tetragonal CsReS<sub>4</sub> [I4<sub>1</sub>/amd, #141] / HSE06@PBE / calculated smallest direct gap 1.789 eV
tetragonal Pb<sub>2</sub>HfTiO<sub>6</sub> [P4/mmm, #123] / rSCAN (remark: doubtful: it includes the strain energy of another functional's geometry) / formation energy -2.7 eV/atom
tetragonal PbTiO<sub>3</sub> [P4mm, #99], (110)-plane biaxial strain: +3%, cell clamped out of plane / r2SCAN0 (remark: doubtful: the step to a band edge, which was taken from another method's bands, may not hold here) / calculated smallest direct gap 4.872 eV
Al1 Cr2 Nb1 Se6 [No. 146], -0.75% isotropic strain within the (0001) plane / PBEsol / lattice constant a 6.308 Å / lattice constant c 16.94 Å / density 5.955 g/cm³ / mean distance to the nearest neighbour 2.489 Å / shortest distance from Se to its first shell of neighbours 2.468 Å / longest distance from Se to its first shell of neighbours 2.630 Å
tetragonal GdAu<sub>4</sub>Ge<sub>2</sub> [P4<sub>2</sub>/mmc, #131] / PBE+U / volume 20 Å³/atom
trigonal CoNi<sub>2</sub>Si<sub>6</sub> [P-3m1, #164], +0.75% equibiaxial strain in (0001) / PET-MAD-S 1.6 (machine-learned potential) / energy relative to the unstrained cell 1.467 meV/atom / mean in-plane stress, positive in tension 2.378 GPa
trigonal Sn<sub>2</sub>GeS<sub>3</sub> [P-3m1, #164] / MACE-MPA-0 (machine-learned potential) (remark: without LO-TO splitting) / highest zone-center phonon 237 cm-1
hexagonal BaHgBi [P6<sub>3</sub>/mmc, #194], external pressure of 1 GPa / PBEsol / volume 33 Å³/atom
Ba3HfSn2O9 [P4/mmm], +1% uniaxial strain along [110] / PBEsol / volume 14 Å³/atom
monoclinic Ti<sub>4</sub>Si<sub>3</sub>Ge [P2/m, #10], +0.8% uniaxial strain parallel to [001] / PBEsol / volume 15 Å³/atom
MoPtSe<sub>2</sub>Te<sub>2</sub>, 2D form, with the lattice vectors of ZrPtSe<sub>2</sub>Te<sub>2</sub> / r2SCAN / magnetic moment 0.3 μB/atom
rhombohedral Hg<sub>2</sub>Zn<sub>5</sub>S<sub>6</sub>Te [R3m, #160] / SevenNet-l3i5 (machine-learned potential) / lowest optical phonon at the zone centre (negative if imaginary) 19.47 cm⁻¹
L10 FeNi [P4/mmm] / EAM (force field) / volume 11 Å³/atom [measured: volume = 11.49 Å³/atom (diffraction)]
rock-salt GeSe [Fm-3m] / PBEsol / volume 21 Å³/atom [measured: GeSe (Pnma): volume = 22.57 Å³/atom (diffraction)]
orthorhombic ZnSnP<sub>2</sub> [Aem2, #39] / PW91 (remark: doubtful: it includes the strain energy of another functional's geometry) / energy relative to the I-42d order 26.33 meV/atom
orthorhombic TaTi<sub>3</sub>Si<sub>4</sub> [Pmmm, #47] / PET-OMat-S (machine-learned potential) / formation energy -0.5 eV/atom